DFT results

Task: estimate the PBE result for Fe3Co4S (Im-3m).
Answer: maximum atomic magnetic moment μ_max 2.83 μB, μ0M 1.89 T, magnitude of the spin polarisation of the Fermi-level density of states 51 % and lowest energy among non-FM spin configurations, referenced to FM 120 meV per magnetic atom

Task: estimate the r²SCAN+U result for CsMo2O2(PO4)(P2O7) (P2/c).
Answer: density ρ 3.61 g/cm3 and energy relative to competing phases -2 meV/atom

Q: What does HSE06 give for tetragonal Cs2MnF4 (I4/mmm, #139)?
A: The decrease in HSE06 Eg on switching to the FM configuration is 0.73 eV and the HSE06 electronic gap with all magnetic moments aligned parallel is 4.49 eV.

Task: estimate the HSE06 result for trigonal LiI (P3m1, #156).
Answer: magnetization M 0.00 Bohr magnetons per atom

Q: What does r2SCAN give for cubic Hg2ZrOF6 (Fd-3m, #227)?
A: The magnetization M is 0.00 Bohr magnetons per atom.

Q: What does r2SCAN give for rhombohedral Lu6Co7Ni5 (R-3m, #166)?
A: The density ρ is 11.10 g/cm3, the E_coh is 4.88 eV atom⁻¹ and the DOS at the Fermi level is 0.749 per eV per atom.

Task: estimate the r²SCAN+rVV10 result for monoclinic Rb2TlAuS2 (C2, #5).
Answer: bulk modulus 21 GPa

Task: estimate the HSE06 result for trigonal GeAs4Te7 (P3m1, #156).
Answer: calculated band-gap energy 0.00 eV

Task: estimate the r2SCAN result for KCrSe (P4/nmm).
Answer: maximum atomic magnetic moment μ_max 3.85 μB, μ0M 0.00 T, magnitude of the spin polarisation of the Fermi-level density of states 0.0 % and lowest energy among non-FM spin configurations, referenced to FM -388 meV per magnetic atom

Task: estimate the r2SCAN result for tetragonal NiBe7C2 (I4/mmm, #139).
Answer: magnetization M 0.00 Bohr magnetons per atom

Task: estimate the HSE06 result for rhombohedral AgInSe2 (R-3m, #166).
Answer: calculated band-gap energy 0.26 eV
In the lab, AgInSe2 (chalcopyrite, I-42d) shows a band gap of 1.2 eV (direct).

Task: estimate the r2SCAN result for Ba3Dy4O9 (P3) (remark: 4f moments left out).
Answer: magnetization M 0.00 Bohr magnetons per atom

Task: estimate the HSE06 result for hexagonal KTlSeO3 (P63, #173).
Answer: calculated band-gap energy 3.26 eV

Task: estimate the r²SCAN+rVV10 result for hexagonal KBaAs (P63/mmc, #194).
Answer: density ρ 4.25 g/cm3, energy relative to competing phases -55 meV/atom and E_coh 3.09 eV atom⁻¹

Task: estimate the r²SCAN+rVV10 result for Y2C electride (R-3m).
Answer: volume 22.9 A^3/atom
When it is measured, the volume is 22.71 Å³/atom (diffraction).

Task: estimate the r²SCAN+rVV10 result for monoclinic Sr2GeS4 (P21, #4).
Answer: magnetization M 0.00 Bohr magnetons per atom